CuInSeS [I212121], start: HSE06 by GW (G0W0 from HSE06) → calculated E_gap 0.95 eV [experiment: CuInSeS (alloy, I-42d): band gap 1.2 eV]
anti-Ruddlesden–Popper Ca4As2O [I4/mmm] by r2SCAN+rVV10 → calculated E_gap 1.54 eV
NaInSi2O6 pyroxene by HSE06 hybrid DFT → calculated E_gap 5.66 eV
Ni3B [Pnma] by r2SCAN meta-GGA → calculated E_gap 0.00 eV [experiment: band gap 0 eV (a metal, no gap)]
Li4Fe3AlO8 [P-4m2] by HSE06 hybrid DFT → calculated E_gap 3.62 eV
SrBi2O6 [P-31m] by HSE06 hybrid DFT → calculated E_gap 2.80 eV [experiment: optical gap 2.0 eV (diffuse reflectance)]
Sc2Se2S [C2/m] by HSE06 hybrid DFT → calculated E_gap 1.53 eV
Ba4Zr3O10 [I4/mmm] by HSE06 hybrid DFT → calculated E_gap 4.69 eV
Li2Mo3S4 [P1] by HSE06 hybrid DFT → calculated E_gap 2.16 eV
ZrTi2Ni9 [R-3m] by r2SCAN meta-GGA → calculated E_gap 0.00 eV
Mg2BiN [R-3m] by r2SCAN+rVV10 → calculated E_gap 0.00 eV
AgVTeO5 [P21/c] by r2SCAN+U → calculated E_gap 2.66 eV
gamma-sodium tetrafluoroberyllate [Pnma] by HSE06 hybrid DFT → calculated E_gap 9.14 eV
Ba2ZnSe3 [Pnma] by evGW0 → calculated E_gap 3.36 eV
beta-V2N [P-31m] by r2SCAN meta-GGA → calculated E_gap 0.00 eV
Ga4SnSb2Te [I-42m] by HSE06 hybrid DFT → calculated E_gap 0.79 eV